| Crystal | Symmetry | Case | Method | Remark | V/N [Å³/atom] | measured |
|---|---|---|---|---|---|---|
| monoclinic niobium ditelluride | - | - | LDA | - | 25.3 | volume 26.20 Å³/atom (diffraction) |
| AgPtCuAl5 | P4mm | +1.5% uniaxial strain along [001] | SevenNet-l3i5 (machine-learned potential) | - | 15.4 | - |
| AlB2-type tantalum diboride | - | under biaxial strain of +1.5% in the (10-10) plane | PBEsol | - | 9.2 | unstrained TaB2 (P6/mmm): volume 8.81 Å³/atom (diffraction) |
| InTe2 | P-3m1 | +0.5% biaxial strain in the (10-10) plane | PBEsol | - | 29.5 | - |
| BaYPd$_{4}$ | F-43m, No. 216 | - | PET-OMAD-S (machine-learned potential) | - | 19.4 | - |
| Co$_{4}$PdCu | P-6, No. 174 | +0.8% strain applied along the [11-20] axis | PBEsol | - | 11.4 | - |
| Sr$_{3}$PbH$_{2}$ | Cmcm, No. 63 | - | PBEsol | - | 26.5 | - |
| WTa$_{3}$Te$_{8}$ | P-6m2, No. 187 | - | r²SCAN+rVV10 | - | 27.2 | - |
| CdZnSSe | P6$_{3}$mc, No. 186 | - | SCAN | - | 23.8 | - |
| BaMgAgGa | R3m | at 3 GPa | r2SCAN | - | 26.4 | - |
| LiLaNiSi | F-43m, No. 216 | - | PBEsol | - | 16.5 | - |
| Ca$_{2}$PdH$_{4}$ | I4/mmm, No. 139 | - | PBEsol | - | 11.9 | - |
| Hf$_{2}$Pt$_{3}$Cu$_{3}$ | Pmmm, No. 47 | at a pressure of 4.5 GPa | r2SCAN | - | 14.9 | - |
| VNi$_{5}$ | F-43m, No. 216 | - | HSE06 | - | 11.0 | - |
| TiNbCo$_{4}$ | P4$_{1}$22, No. 91 | - | PBEsol | - | 11.9 | - |
| Sr3SnS | Pm-3m | - | PBEsol | - | 34.9 | - |
| HfZr$_{2}$PtAu$_{2}$Al$_{3}$ | Amm2, No. 38 | under biaxial strain of -4.5% in the (001) plane | SevenNet-0 (machine-learned potential) | - | 18.3 | - |
| TiPtS$_{2}$Se$_{2}$ | P-3m1, No. 164 | - | r²SCAN+rVV10 | - | 20.8 | - |
| Cd$_{2}$Zn$_{2}$SeTe$_{3}$ | Fmm2, No. 42 | - | Stillinger-Weber (force field) | - | 29.5 | - |
| ordered Ga$_{0.5}$Al$_{0.5}$Se | P-6m2, No. 187 | - | PET-OMAD-S+D3(BJ) (machine-learned potential) | - | 23.1 | - |
| LaHBrI | P-3m1, No. 164 | - | r²SCAN+D3(BJ) | - | 27.7 | - |
| C24H12Cl6 | P-1 | - | rVV10 | - | 12.6 | - |
| ordered Ge$_{0.5}$Sn$_{0.5}$O$_{2}$ | C2, No. 5 | at a pressure of 2.5 GPa | r2SCAN | - | 14.5 | - |
| Ti$_{5}$Pb | Cmmm, No. 65 | under biaxial strain of +1% in the (001) plane | EAM (force field) | doubtful: it relaxed to a cell whose proportions differ from the given one's by over 8% | 20.9 | - |
| Ag2LiSbTe4 | I-42m | - | rMS-RPBEl | - | 33.9 | - |
| CuSn2Te3 | Immm | +3.6% uniaxial strain along [100] | PBEsol | - | 26.9 | - |
| CuAg$_{5}$Sn$_{2}$ | Pm, No. 6 | -1% strain applied along the [001] axis | r2SCAN | - | 18.0 | - |
| MgHg$_{3}$S$_{2}$Se$_{2}$ | R3m, No. 160 | under biaxial strain of -1% in the (0001) plane | LDA | - | 25.3 | - |
| SrCaBi6 | Cmmm | P4/mmm order | PBEsol | - | 30.3 | - |
| CdZn$_{2}$O$_{3}$ | P3m1, No. 156 | - | r2SCAN | - | 13.3 | - |
| Hf2NbVO8F2 | Cm | at 2 GPa | PBEsol | - | 13.6 | - |
| Hf$_{3}$Ge$_{2}$ | P4/mbm, No. 127 | at a pressure of 2.5 GPa | r2SCAN | - | 18.4 | - |